Computed values

- ZnInAlS4 (space group #82): r²SCAN+rVV10 Brillouin figure (n⁷p²/ρv)_max 454 10⁻⁹ m² s/kg, pressure derivative of the average refractive index (dn/dP) 12.39 10⁻³ per GPa, largest stress-optical coefficient 20.71 per TPa, maximum M_2 (longitudinal acoustic mode) 9.47 10⁻¹⁵ s³/kg
- K3HTe (space group #221): r²SCAN+rVV10 magnetization M 0.00 μ_B/atom
- LiMoCrAl5 (space group #123): PBEsol V/N 14.0 Å³/atom
- CdPt3O6 (space group #65): a calculation of effective masses (r²SCAN on HSE06's structure, without spin-orbit coupling) lowest hole effective mass in any crystal direction 0.28 m₀, vertical energy spacing from the valence band edge to the next band below 1.40 eV, smallest vertical gap to the next band up among states near the conduction band edge 0.10 eV, minimum energy spacing between the highest and second-highest valence bands near the band edge 1.08 eV, larger of the average electron and hole effective masses in r2SCAN 2.82 m₀
- Cs2TeO3 (cesium tellurite) (space group #150): r2SCAN electronic contribution to the dielectric constant 2.88
- Cs2(HF2)Br (space group P4/mmm): r²SCAN+rVV10 density 4.21 g/cm3, cohesive energy per atom 3.49 eV atom⁻¹
- La2ThO4I2 (space group #139), temperature: 300: r²SCAN+D4 highest directional κ_L at 300 K (r2SCAN+vdW) 8.4 W m-1 K-1, lattice thermal conductivity along the least conductive direction at 300 K (BTE, r2SCAN) 0.84 W m-1 K-1, r2SCAN+rVV10 anisotropy ratio (max/min) of the lattice thermal conductivity at 300 K 10.0, mean κ_lat at 300 K with no phonon–isotope scattering (r2SCAN phonon BTE) 5.89 W m-1 K-1, mean fractional phonon linewidth ⟨Γ/ω⟩ at T = 300 K from vdW-corrected r²SCAN 1.9 %, relative coherence contribution to the lattice thermal conductivity at 300 K (BTE, r2SCAN) 2 %
- LiSn2As2 (space group #166): r²SCAN, from the optical spectrum free-carrier plasma energy 3.30 eV
- Li4H3 (space group #164): r²SCAN+rVV10 magnetization M 0.00 μ_B/atom
- SrLa4Ti4O15 (space group P-3c1), (0001) surface: r2SCAN VBM depth below vacuum 5.48 eV
- NiCuSn2 (space group #194): PBEsol electrical resistivity of a square nanowire 8 nm wide at 300 K 18.6 uOhm cm
- Li(NH3)I (space group Cmc21): HSE06 theoretical band gap 5.20 eV
- Li2MgCdSb2 (space group I-42d): r2SCAN m_h* along the heaviest direction 0.40 m₀, vertical energy spacing from the valence band edge to the next band below 0.02 eV, smallest vertical gap to the next band up among states near the conduction band edge 0.00 eV, minimum energy spacing between the highest and second-highest valence bands near the band edge 0.00 eV, highest conduction- or valence-band effective mass m* in any direction with the r2SCAN functional 0.40 m₀
- Zr9Pt11 (space group #87): r2SCAN magnetization M 0.00 μ_B/atom
- LaAg(IO3)4 (space group #9): r²SCAN, of the electrons alone, at long wavelengths optical index n 1.997, birefringence 0.069
- LaIrGe (space group #109): isotropic Eliashberg theory in r²SCAN superconducting critical temperature T_c (isotropic Migdal–Eliashberg, r2SCAN) 0.0 K; vs observed: superconducting temperature = 1.64 K (tI12 (LaPtSi))
- Ag2Mo2O7 (space group P21/c): r²SCAN+rVV10 density 5.93 g/cm3, energy above the convex hull of competing phases 40 meV per atom, cohesive energy per atom 5.06 eV atom⁻¹
- K2CuGaP2 (space group Pmma): r²SCAN+rVV10 ΔH_f -0.50 eV atom⁻¹
- VCr2AlC2 (space group #194): LDA absorption length at 30.4 nm (TDDFT) 28.2 nm, absorption length at 58.4 nm (TDDFT) 8.5 nm, TDDFT reflectance at 30.4 nm 0.33 %, TDDFT reflectance at 58.4 nm 16.9 %
- Hf2NbN3 (space group #164): r2SCAN ΔH_f -1.64 eV atom⁻¹
- Zr(SeO3)2 (space group P21): r2SCAN magnetization M 0.00 μ_B/atom
- AgAlSe2 (space group P-4m2): DD-RSH-CAM with spin-orbit coupling theoretical band gap 2.26 eV; vs observed: AgAlSe2 (I-42d): band gap = 2.55 eV
- HgCd3S4 (space group #12): r²SCAN+rVV10 magnetization M 0.00 μ_B/atom
- AgP8I (space group #6): r2SCAN density 2.80 g/cm3, cohesive energy per atom 3.15 eV atom⁻¹